Calculated properties

DFT-PBE gives CsOH (space group Cmc21) a theoretical bandgap energy of 3.58 eV. Experiment gives TiS3 (P21/m) a band gap of 1.3 eV. LC-ωPBE gives monoclinic TiS$_{3}$ (space group P2$_{1}$/m) (at the r2SCAN+rVV10 geometry) a theoretical bandgap energy of 5.77 eV. In experiments on CaTe (Fm-3m), the optical gap is 4.1 eV. DD-r2SCANH with spin-orbit coupling predicts that rock-salt CaTe (at the r2SCAN+rVV10 geometry) has a theoretical bandgap energy of 2.49 eV. PBE0 predicts that cubic Cs$_{2}$KMnF$_{6}$ (space group Fm$\bar{3}$m) has a theoretical bandgap energy of 4.49 eV. In experiments on PbO2 (P42/mnm), the optical gap is 1.7 eV (β). PBE0 predicts that beta-PbO$_{2}$ (space group P4$_{2}$/mnm) has a theoretical bandgap energy of 0.85 eV. G₀W₀@r2SCAN predicts that orthorhombic LaInO3 (space group Pnma) (on the r2SCAN structure) has a theoretical bandgap energy of 4.70 eV. Measurements on YTaO4 (P2/c) find an optical gap of 5.1 eV (at an unstated temperature, from absorption and luminescence, on a powder). revPBE gives M'-type YTaO$_{4}$ a theoretical bandgap energy of 4.20 eV. Experimentally, InSb2Se4Br (C2/m) has a band gap of 1.35 eV (UV-vis diffuse reflectance). HSEsol gives InSb2Se4Br (space group C2/m) a theoretical bandgap energy of 1.56 eV. Measurements on Mn15Si26 (I-42d) find a band gap of 0.7 eV (single crystal, thermal gap, extrapolated to 0 K, corrected for MnSi precipitates, resistivity vs temperature). PBE+D3 predicts that tetragonal Mn$_{15}$Si$_{26}$ (space group I$\bar{4}$2d) has a theoretical bandgap energy of 0.00 eV. Experimentally, Ba5Nb4O15 (P-3m1) has a band gap of 3.59 eV (powder, UV-vis diffuse reflectance). DFT-PBEsol gives trigonal Ba$_{5}$Nb$_{4}$O$_{15}$ (space group P$\bar{3}$m1) a theoretical bandgap energy of 2.75 eV. HSEsol predicts that monoclinic BaGa$_{2}$Ge$_{2}$O$_{8}$ (space group P2$_{1}$/c) has a theoretical bandgap energy of 5.37 eV. r2SCANh predicts that cubic Cu$_{3}$CdTi$_{4}$O$_{12}$ (space group Im$\bar{3}$) has a theoretical bandgap energy of 2.59 eV. DFT-HSE06 gives antifluorite Na$_{2}$Se a theoretical bandgap energy of 2.95 eV. LC-ωPBE gives orthorhombic La$_{3}$CuO$_{2}$S$_{3}$ (space group Pnma) (geometry: r2SCAN) a theoretical bandgap energy of 6.54 eV. In the lab, Be2SiO4 (R-3) shows a band gap of 8.5 eV (single crystal, 300 K, estimate from VUV reflection and luminescence excitation spectra). PBE+D3 gives Be2SiO4 (space group R-3) a theoretical bandgap energy of 5.95 eV. Measurements on CdS (P63mc) find a band gap of 2.42 eV (bulk). G₀W₀@r2SCAN gives wurtzite CdS (space group P6$_{3}$mc) (at the r2SCAN+rVV10 geometry) a theoretical bandgap energy of 2.48 eV.